With PET-OMAD-S (machine-learned potential), we obtain for Si$_5$C$_3$Ge$_2$ (C2) a V/N of 13.8 Å3/atom.

Calculations on Hf3SnZr4S16 (C2/m) with rev-vdW-DF2 yield a V/N of 22.1 Å3/atom.

Calculations on ordered GaAl$_{0.5}$In$_{0.5}$S$_3$ (R3) with PBEsol yield a V/N of 18.7 Å3/atom.

Calculations on Al$_2$Ti (Fm$\bar{3}$m) with PBE yield a V/N of 20.0 Å3/atom. As measured, Al2Ti (Cmmm) has a volume of 16.09 Å³/atom (diffraction).

Calculations on ordered Si$_{0.5}$Ge$_{0.5}$ (P$\bar{6}$m2) with r2SCAN yield a V/N of 21.3 Å3/atom.

With MACE-MPA-0 (machine-learned potential), we obtain for CoCu$_2$Ti (P4mm) a V/N of 12.7 Å3/atom.

With optB88-vdW, we obtain for MoReS$_4$ (Cm) a V/N of 18.2 Å3/atom.

With PET-MAD-S 1.6 (machine-learned potential), we obtain for ferroelectric LiNbO3 (R3c) a V/N of 10.5 Å3/atom. Measurements on LiNbO3 (R3c) find a volume of 10.62 Å³/atom (293 K, diffraction).

Calculations on HfZr3Al4N8 (P-3m1) with PET-OMat-S (machine-learned potential) yield a V/N of 10.6 Å3/atom.

Calculations on K2AgCl3 (I4/mmm) with PET-OMat-S (machine-learned potential) yield a V/N of 28.8 Å3/atom.

With PBE, we obtain for HfMoCo2Si2 (Pmn21) a V/N of 13.5 Å3/atom.

Calculations on Co$_2$NiSi$_6$ (I4/mmm) with PBEsol yield a V/N of 12.6 Å3/atom.

With PBEsol, we obtain for zinc-blende GaP (F-43m) a V/N of 20.1 Å3/atom. As measured, GaP (F-43m) has a volume of 20.24 Å³/atom (diffraction).

With PBEsol, we obtain for CsLuS$_2$ (P6$_3$/mmc) a V/N of 26.6 Å3/atom.

With LDA, we obtain for silicon dioxide (C222$_1$) a V/N of 14.5 Å3/atom. As measured, SiO2 (C2221) has a volume of 15.08 Å³/atom (diffraction).

Calculations on ordered Sn$_{0.5}$Ge$_{0.5}$O$_2$ (P2$_1$/c) with rigid-ion Morse (force field) yield a V/N of 10.0 Å3/atom.

Calculations on Sr$_2$MgIn$_3$Ag$_2$ (I4mm) with MACE-MPA-0 (machine-learned potential) yield a V/N of 26.6 Å3/atom.

With PBEsol, we obtain for Mn$_2$Nb$_2$O$_7$ (C2/m) (remark: not the ground state) a V/N of 13.8 Å3/atom.

Calculations on LaY$_2$BiSe$_4$ (P4/mmm) with PET-OMat-S (machine-learned potential) yield a V/N of 26.5 Å3/atom.

With PBE+D3(BJ), we obtain for ordered Ta$_{0.5}$Nb$_{0.5}$S$_2$ (P2/m) a V/N of 18.3 Å3/atom.

Calculations on Li$_4$Cl$_3$F (Pm$\bar{3}$m) with PBEsol yield a V/N of 14.8 Å3/atom.

With MACE-MPA-0+D3(BJ) (machine-learned potential), we obtain for ordered Hf$_{0.5}$Zr$_{0.5}$S$_2$ (C2/m) a V/N of 21.8 Å3/atom.

Calculations on Al4SbAs3 (P-43m) with LDA yield a V/N of 23.8 Å3/atom.

Calculations on MnNbP2 (P-3m1) with PBE yield a V/N of 14.5 Å3/atom.

Calculations on Mn$_2$CoPtNi$_{12}$ (I4/mmm) with r2SCAN yield a V/N of 11.3 Å3/atom.

With MACE-MPA-0 (machine-learned potential), we obtain for IrPtO$_4$ (P$\bar{4}$2$_1$m) a V/N of 11.2 Å3/atom.

With PBEsol, we obtain for TaNbWCo$_9$ (R3m) a V/N of 11.4 Å3/atom.

Calculations on PNbS$_4$ (I$\bar{4}$) with PBEsol yield a V/N of 24.6 Å3/atom.

Calculations on TiPtSi (Pnma) with PBEsol yield a V/N of 14.5 Å3/atom.

With PBEsol, we obtain for In$_6$P$_4$SbAs (Pm) a V/N of 27.3 Å3/atom.

With PBE, we obtain for ordered Pb$_2$Si$_{0.5}$Ge$_{0.5}$ (P4/mmm) a V/N of 30.8 Å3/atom.

With PET-OMat-S (machine-learned potential), we obtain for K4HgPAs (Cm) a V/N of 37.9 Å3/atom.